Computed values

* ClFLi2 (P4/mmm): HSE06@PBE calculated minimum direct band gap 7.922 eV
* beta-Ge3N4 (P63/m), (0001) surface, 6.2 Å film: DFT-LDA calculated minimum direct band gap 0.971 eV
* BiZn(001) slab (Pbca), thickness t = 4.1 Å: DFT-LDA calculated minimum direct band gap 0.807 eV
* wurtzite MgS (P63mc), (10-10) surface, 3.5 Å film: r²SCAN calculated minimum direct band gap 4.398 eV
* K2S (Fm-3m), (111) surface, 8.3 Å film: HSE06@PBE calculated minimum direct band gap 3.146 eV
* GaInSb2(100) slab (Pmn21), thickness t = 8.9 Å: GGA-PBE calculated minimum direct band gap 0.884 eV; vs experiment: bulk Ga0.5In0.5Sb (alloy, F-43m): band gap = 0.34 eV
* OSn (Pnma), isolated sheet, number of layers: 4: HSE calculated minimum direct band gap 3.050 eV; vs experiment: bulk OSn (P4/nmm): smallest direct gap = 2.27 eV
* Cl3Sc (R-3), isolated sheet, number of layers: 4: r²SCAN+rVV10 calculated minimum direct band gap 4.295 eV
* Hg2As3I (C2/c): GGA-PBEsol calculated minimum direct band gap 0.674 eV
* cubic double perovskite Ba2O6TaY(110) slab, thickness t = 11.9 Å: GGA-PBEsol calculated minimum direct band gap 2.523 eV; vs experiment: bulk Ba2O6TaY (Fm-3m): band gap = 4.6 eV (powder, diffuse reflectance)
* monoclinic GaInO3(001) slab, thickness t = 11.8 Å: HSE06@PBE calculated minimum direct band gap 2.183 eV; vs experiment: bulk GaInO3 (β-Ga2O3 type, C2/m): band gap = 3.3 eV (approximate)
* HfO4Ti(100) slab (C2/m), thickness t = 15.2 Å: GGA-PBEsol calculated minimum direct band gap 2.522 eV
* BeZn2S2Se (Imm2), (010) surface, 22.2 Å film: revPBE+D3(BJ) calculated minimum direct band gap 2.731 eV
* O3SiZn(100) slab (C2/m), thickness t = 17.6 Å: r²SCAN calculated minimum direct band gap 1.992 eV
* As2GaIn(010) slab (Cm), thickness t = 10.4 Å: GGA-PBEsol calculated minimum direct band gap 0.817 eV; vs experiment: Ga0.5In0.5As (alloy, F-43m): band gap = 0.72 eV (polycrystal, 300 K, direct, n = 5e16 to 2.5e18 cm-3, photoconductivity)
* AlGeHSr(11-20) slab (P3m1), thickness t = 4.2 Å: GGA-PBE calculated minimum direct band gap 1.057 eV
* Mg3ZnO4 (I4/mmm), (100) surface, 4.3 Å film: HSE06@PBE calculated minimum direct band gap 4.325 eV
* GaIn5P6(10-10) slab (P31m), thickness t = 18.7 Å: GGA-PBE calculated minimum direct band gap 0.964 eV
* CaMg2Bi2 (P-3m1): HSE06@PBE calculated minimum direct band gap 1.158 eV
* SbScSe2Te (R3m), isolated sheet, 1L nanosheet: HSE calculated minimum direct band gap 1.023 eV
* CdHgSTe (P3m1): HSE calculated minimum direct band gap 0.394 eV
* GaInS3(11-20) slab (R3c), thickness t = 6.4 Å: r²SCAN calculated minimum direct band gap 1.605 eV; vs experiment: bulk GaInS3 (P61): band gap = 2.73 eV (imaging spectroscopic ellipsometry)
* Ga3AlAs4 (Cm), (010) surface, 10.2 Å film: PBE+D3(BJ) calculated minimum direct band gap 1.271 eV; vs experiment: Ga0.75Al0.25As (alloy, F-43m): band gap = 1.81 eV (film, 300 K, direct, reflectivity)
* AlAsGaSb(11-20) slab (R3m), thickness t = 8.4 Å: rSCAN calculated minimum direct band gap 1.276 eV